DFT results

| Crystal | Space group | System | Functional | Remark | V/N [Å³ per atom] | measured |
|---|---|---|---|---|---|---|
| AlB2-type lutetium disilicide | - | - | PBE+D3 | - | 17.7 | volume 16.44 Å³/atom (diffraction) |
| sodium orthothiostannate (Na4SnS4) | P-421c | - | DFT-PBE | - | 24.5 | - |
| TaSbO5 | I4mm | - | optB88-vdW | - | 19.2 | - |
| hafnium titanium nitride HfTi4N5 | C2/m | - | DFT-PBEsol | - | 9.8 | - |
| mercury gallium tin oxide HgGaSn2O6 | R3 | +1% biaxial strain in the (0001) plane | DFT-PBEsol | - | 12.5 | - |
| chalcopyrite copper aluminium ditelluride | - | +2.4% uniaxial strain along [110] | SevenNet-l3i5 (machine-learned potential) | - | 28.2 | - |
| CoFeCr4S8 | F-43m | - | MACE-MPA-0 (machine-learned potential) | not the ground state | 17.1 | - |
| intermetallic AlCu | R-3m | - | AM05 | - | 13.2 | AlCu (C2/m): volume 14.03 Å³/atom (diffraction) |
| Sr2SO5 | C2/m | - | DFT (r2SCAN) | - | 15.4 | - |
| intermetallic Ni2Al5 | R-3m | +1.6% biaxial strain in the (0001) plane | DFT (LDA) | - | 13.9 | - |
| hafnium titanium carbide Hf4TiC5 | Immm | +1.6% biaxial strain in the (100) plane | MACE-MPA-0 (machine-learned potential) | - | 12.5 | - |
| magnesium aluminum boride MgAl3B8 | Pmmm | - | DFT-PBEsol | - | 8.6 | - |
| Sn4Hf3GeN8 | Pm | -0.5% biaxial strain in the (100) plane | DFT (LDA) | - | 15.4 | - |
| intermetallic AlWMo | Imm2 | at 16 GPa | DFT-PBE | - | 14.7 | - |
| molybdenum zirconium titanium nitride Mo2ZrTiN4 | Pmm2 | - | PET-OMat-S (machine-learned potential) | - | 10.5 | - |
| LiCu3Al4O8 | C2 | -0.5% biaxial strain in the (010) plane | DFT-PBEsol | - | 11.2 | - |